Calculations on forsterite (Mg2SiO4) (Pnma) with vdW-DF2 yield an a of 10.389 angstrom, a b of 6.083 angstrom and a lattice constant c of 4.840 angstrom. Experimentally, it has a = 10.207, b = 5.98, c = 4.756 Å (298 K, diffraction, on the paper's own axes).
Calculations on cubic lanthanum dihydride with r²SCANh yield an a of 5.666 angstrom. In experiments on it, a = 5.646 Å (diffraction).